{"formula": "monoclinic Pr2Te4O11", "sg": "C2/c", "measured": "volume = 15.30 Å³/atom (diffraction)", "xc": "BLYP", "V/N [Å³ per atom]": 17.5}
{"formula": "cubic triiron tetraoxide", "measured": "volume = 10.60 Å³/atom (298 K, diffraction)", "xc": "r2SCAN+D3", "remark": "D3 may have made this false", "V/N [Å³ per atom]": 10.3}
{"formula": "hexagonal yttrium manganate", "sg": "P63cm", "measured": "volume = 12.52 Å³/atom (200 K, diffraction)", "xc": "BLYP", "V/N [Å³ per atom]": 12.9}
{"formula": "PrNi5", "sg": "P6/mmm", "measured": "volume = 14.17 Å³/atom (diffraction)", "xc": "DFT-r2SCAN", "V/N [Å³ per atom]": 13.8}
{"formula": "orthorhombic silicon(IV) selenide", "measured": "volume = 28.25 Å³/atom (diffraction)", "xc": "vdW-DF3-opt2", "V/N [Å³ per atom]": 27.2}
{"formula": "pyrochlore silver metaantimonate", "measured": "volume = 13.44 Å³/atom (298 K, diffraction)", "xc": "DFT-PBEsol", "V/N [Å³ per atom]": 13.6}
{"formula": "NaGe3P3", "sg": "Pmc21", "measured": "volume = 22.51 Å³/atom (93 K, diffraction)", "xc": "DFT-PBE", "V/N [Å³ per atom]": 23.4}
{"formula": "cubic Ru2MnGe", "sg": "Fm-3m", "xc": "PBE0", "V/N [Å³ per atom]": 13.3}
{"formula": "A15 V3Ir", "sg": "Pm-3n", "measured": "volume = 13.70 Å³/atom (diffraction)", "xc": "DFT-r2SCAN", "V/N [Å³ per atom]": 13.4}
{"formula": "cubic Au2HfAl", "sg": "Fm-3m", "xc": "DFT-PBE", "V/N [Å³ per atom]": 18.2}
{"formula": "orthorhombic Cs4Ge(P2Se6)2", "sg": "Pca21", "measured": "volume = 32.01 Å³/atom (293 K, diffraction)", "xc": "DFT-HSE06", "remark": "it relaxed far from the starting structure", "V/N [Å³ per atom]": 36.0}
{"formula": "chalcopyrite silver selenogallate", "sg": "I-42d", "measured": "volume = 24.26 Å³/atom (diffraction)", "xc": "MS2", "V/N [Å³ per atom]": 24.6}
{"formula": "Zn2P2S6", "sg": "C2/m", "xc": "B3LYP", "remark": "it relaxed far from the starting structure", "V/N [Å³ per atom]": 34.9}
{"formula": "skutterudite PrRu4P12", "xc": "DFT-r2SCAN", "V/N [Å³ per atom]": 15.5}
{"formula": "cubic Laves phase ZrZn2", "measured": "volume = 16.86 Å³/atom (diffraction)", "xc": "SCAN", "V/N [Å³ per atom]": 16.3}
{"formula": "TmPt3", "sg": "Pm-3m", "measured": "volume = 16.48 Å³/atom (diffraction)", "xc": "HSEsol", "V/N [Å³ per atom]": 16.1}
{"formula": "B1 lithium hydride", "measured": "volume = 8.16 Å³/atom (diffraction)", "xc": "LAK", "V/N [Å³ per atom]": 8.1}
{"formula": "B33 ZrNi", "sg": "Cmcm", "measured": "volume = 16.65 Å³/atom (diffraction)", "xc": "DFT-PBE", "V/N [Å³ per atom]": 16.8}
{"formula": "Cs2MgGe3Se8", "sg": "P212121", "measured": "volume = 30.95 Å³/atom (293 K, diffraction)", "xc": "revPBE+D3", "V/N [Å³ per atom]": 30.0}
{"formula": "monoclinic aluminium trichloride", "sg": "C2/m", "measured": "volume = 22.09 Å³/atom (diffraction)", "xc": "r2SCAN-L", "V/N [Å³ per atom]": 22.8}
{"formula": "double perovskite Ba2MgWO6", "sg": "Fm-3m", "measured": "volume = 13.32 Å³/atom (diffraction)", "xc": "DFT-r2SCAN", "V/N [Å³ per atom]": 13.3}
{"formula": "Heusler Rh2MnGe", "xc": "HSE06+D3", "V/N [Å³ per atom]": 13.3}
{"formula": "monoclinic potassium hexafluoroyttrate", "xc": "DFT (LDA)", "V/N [Å³ per atom]": 17.0}
{"formula": "chalcopyrite lithium gallium ditelluride", "xc": "MS2", "V/N [Å³ per atom]": 29.7}
{"formula": "rhombohedral thallium arsenic selenide", "sg": "R3m", "measured": "volume = 28.50 Å³/atom (diffraction)", "xc": "PBE0", "V/N [Å³ per atom]": 30.8}
{"formula": "rhombohedral diantimony tritelluride", "measured": "volume = 31.24 Å³/atom (diffraction)", "xc": "r2SCAN-L", "V/N [Å³ per atom]": 34.7}
{"formula": "monoclinic K3Cr2P3S12", "sg": "P21/c", "measured": "volume = 26.15 Å³/atom (diffraction)", "xc": "PBE0", "remark": "it relaxed far from the starting structure", "V/N [Å³ per atom]": 28.5}
{"formula": "Bi12SiO20", "sg": "I23", "measured": "volume = 15.63 Å³/atom (diffraction)", "xc": "vdW-DF2", "V/N [Å³ per atom]": 17.5}
{"formula": "weissbergite (thallium antimony disulfide)", "measured": "volume = 26.66 Å³/atom (diffraction)", "xc": "r2SCAN+rVV10", "V/N [Å³ per atom]": 26.7}
{"formula": "scheelite zirconium orthogermanate", "measured": "volume = 10.41 Å³/atom (diffraction)", "xc": "rev-vdW-DF2", "V/N [Å³ per atom]": 10.6}
{"formula": "phenakite (beryllium orthosilicate)", "measured": "volume = 8.85 Å³/atom (diffraction)", "xc": "RPBE", "V/N [Å³ per atom]": 9.3}
{"formula": "tetragonal copper(II) metaarsenite", "sg": "P42/mbc", "measured": "volume = 14.69 Å³/atom (diffraction)", "xc": "r2SCAN+D3", "V/N [Å³ per atom]": 14.5}